Computed values

Task: estimate the derived from HSE06, and from the study of self-trapping (r2SCAN, with the carrier's self-interaction removed) result for rhombohedral Pb₂Ca₇Ge₇F₄₈ (R3, No. 146).
Answer: computed band gap less the depth of the self-trapped hole's level 0.48 eV

Task: estimate the r2SCAN result for a (01-12)-oriented rhombohedral HfLuC₂ surface (R-3m, No. 166) (slab: large).
Answer: adsorption energy of H by r2SCAN -1.36 eV, adsorption energy of Cl by r2SCAN -3.44 eV and adsorption energy of H less that of Cl by r2SCAN 2.09 eV

Task: estimate the revTPSS result for tetragonal dimolybdenum nitride (Mo₂N) (P4/nmm, No. 129).
Answer: volume 11.8 Å³ per atom
Measurements on Mo2N (I41/amd) find a volume of 11.76 Å³/atom (diffraction).

Q: What does RPA, on RPBE's structures give for the (001) surface of CaFe2As2 (I4/mmm) (sites: 1)?
A: The adsorption energy of H in the RPA is 0.72 eV, the adsorption energy of CO in the RPA is -0.20 eV and the adsorption energy of H less that of CO in the RPA is 0.92 eV.

Q: What does r2SCAN+rVV10 give for BaIr4Bi12 (Im-3)?
A: The density is 12.10 g/cm³, the energy above competing phases is -4 meV/atom and the cohesive energy is 3.91 eV/atom.

Q: What does r2SCAN+rVV10 give for hexagonal Nb₂ZrS₆ (P6₃/mcm, No. 193)?
A: The bulk modulus is 46 GPa.

Task: estimate the r2SCAN result for a (110)-oriented orthorhombic PtNiSi surface (Pnma, No. 62) (no spin).
Answer: surface energy 1.75 J/m²

Q: What does r2SCAN give for MnCoAl2 (R-3m) (remark: the magnetic order is undecided)?
A: The largest atomic moment is 2.63 μB, the magnetisation is 0.41 T, the size of the spin polarisation at Fermi level is 47 % and the lead of parallel spins over the best other order is -33 meV per magnetic atom.

Task: estimate the r2SCAN result for rhombohedral Pt₂Ho₃ (R-3, No. 148).
Answer: bulk modulus 81 GPa

Task: estimate the r2SCAN result for a (001)-oriented monoclinic Ta₇Na₃N₁₂ surface (C2/m, No. 12).
Answer: work function 2.70 eV

Q: What does r2SCAN give for triclinic Bi₂PbSr₂Si₃O₁₂ (P-1, No. 2)?
A: The bulk modulus is 55 GPa.

Task: estimate the r2SCAN+rVV10 result for trigonal ReCu₂Cl₆ (P321, No. 150).
Answer: energy of formation -0.79 eV per atom

Q: What does r2SCAN give for rhombohedral Pa₂Cr₂O₁₁ (R-3m, No. 166)?
A: The density is 4.23 g/cm³, the energy above competing phases is -1 meV/atom and the cohesive energy is 6.06 eV/atom.

Q: What does r2SCAN+rVV10 give for monoclinic In₁₅MnTe₇Se₁₆Br (Cm, No. 8)?
A: The shear modulus is 11 GPa and the Young's modulus is 27 GPa.

Q: What does HSEsol give for monoclinic Al₃Te₂S (Cm, No. 8)?
A: The computed least direct gap is 2.03 eV, the computed band gap with spin-orbit coupling is 1.92 eV, the density is 3.60 g/cm³ and the energy above competing phases is 28 meV/atom.

Q: What does r2SCAN give for a (100) slab of tetragonal tetrapalladium sulfide (Pd₄S) (P-42₁c, No. 114) (remark: perhaps lowered by a distortion)?
A: The surface energy is 1.20 J/m².